Computed values

r²SCAN gives FePd<sub>3</sub> (P6<sub>3</sub>/mmc) a modulus of rigidity of 62 GPa and an elastic modulus of 169 GPa. r2SCAN+rVV10 gives ZrTeSe<sub>2</sub> (Pnma) a formation enthalpy of -1.13 eV/atom. r²SCAN predicts that MgTe<sub>2</sub> (Pnnm) has a V/N of 30.5 Å³ per atom. In experiments on MgTe2 (Pa-3), the volume is 28.89 Å³/atom (diffraction). r²SCAN predicts that Er<sub>2</sub>O<sub>2</sub>Se (P-3m1) has a bulk modulus B of 127 GPa.